Computed values

crystal & space group & system & functional & remark & result & measured \\
\hline
thallium arsenic selenide (Tl3AsSe3) & R3m & (11-20) slab, 14.6 Å thick layer & DFT (PBEsol) & - & E_vac − E_CBM 3.82 eV & - \\
TiReSi(10-10) & P-62m & 7.8 Å thick layer & DFT (PBE) & - & density of states within about 0.2 eV of the Fermi energy 0.761 states/eV per atom & - \\
SnGeSSe3 & P3m1 & V_Se (q = 0) (site 3 of 3), vs. pure elements, 24 atoms/cell & DFT (r2SCAN) & doubtful: it includes the strain energy of another functional's geometry & ΔEf 0.85 eV & - \\
NaMnSb & P4/nmm & - & DFT (PBEsol) & - & maximum atom-resolved spin moment 3.574 μ_B & ordered moment = 4.08 μB (powder, for Mn, 24 K, neutron diffraction) \\
ScCuP2 & P4/nmm & - & DFT (PBE) & - & E_form -0.81 eV per atom & - \\
W2MoS4Se2 & - & ultrathin sheet & LAK & - & theoretical widest band gap in the vicinity of the Fermi level 1.804 eV; theoretical electronic gap between occupied and empty levels 1.804 eV & - \\
CoNi2Cu3 & Pmmm & - & DFT (PBEsol) & - & density of states within about 0.2 eV of the Fermi energy 0.813 states/eV per atom; spin polarisation near the Fermi level -55.04 %; maximum atom-resolved spin moment 1.717 μ_B & - \\
CsRbSnI6 & F-43m & - & DFT (r2SCAN) & - & volume 45.4 Å^3/atom & - \\
aluminium (Al) & - & (001) slab, ~10 Å thick, outermost Al replaced by In & DFT (PBEsol) & - & theoretical electronic band gap 0.00 eV & - \\
CdHgS2 & R3m & neutral S vacancy (next to 1 Cd and 3 Hg), 28-atom cell, from the pure elements & DFT (r2SCAN) & - & ΔEf 1.81 eV & - \\
indium monoarsenide (InAs) & - & (110) slab, ~9 Å thick, outermost As replaced by N & HSE03 & doubtful: the k-mesh, or the interpolation on it, may be too coarse & valence band maximum below the vacuum level 5.11 eV & - \\
Li2PtSb & F-43m & - & DFT (PBE) & - & volume 16.1 Å^3/atom & - \\